First-principles data

In experiments on BiInO3 (Pna21), the volume is 13.99 Å³/atom (diffraction). According to r²SCAN, orthorhombic perovskite BiInO3 (Pna2_1) has a volume of 14.1 Å³/atom.
According to PET-OMat-S (machine-learned potential), La2PdGa (P4/mmm) has a volume of 26.0 Å³/atom.